formula & case & method & remark & result & experiment \\
\hline
lonsdaleite silicon & biaxial ε∥ = +0.75%, (0001) plane & EDIP (force field) & without LO-TO splitting & highest optical phonon frequency at Γ 625 cm-1 & unstrained Si (4-layer polytype, P63/mmc): highest zone-centre phonon = 516 cm⁻¹ (powder, Raman at room temperature) \\
low-pressure magnesium boron nitride & biaxial ε∥ = +0.75%, (0001) plane & rev-vdW-DF2 & - & strain energy 0.954 meV/atom; average in-plane stress (tensile positive) 1.538 GPa & - \\